Calculated properties

GGA-PBEsol predicts that LuCu2 in Fd-3m has an energy of formation of -0.2 eV/atom.
WC predicts that Rb2Na2SeTe in P4mm (remark: doubtful: it includes the strain energy of another functional's geometry) has an energy of formation of -1.0 eV/atom.
HSE gives Nb4N4SO3 in P1 an energy of formation of -1.5 eV/atom.
r²SCAN gives Ba2CaH6 in Fm-3m an energy of formation of -0.5 eV/atom.
GGA-PBEsol predicts that zinc blende GaN has an energy of formation of -0.6 eV/atom. In the lab, GaN (P63mc) shows a formation enthalpy of -0.54 eV/atom.
GGA-PBEsol gives ordered K1.5Na0.5Te2O5 in Pm an energy of formation of -1.2 eV/atom.
r2SCAN+D3(BJ) gives AuGaTe2 in P1 an energy of formation of -0.2 eV/atom.
r2SCAN+SOC predicts that Zr2TaCN in C2 has an energy of formation of -1.1 eV/atom.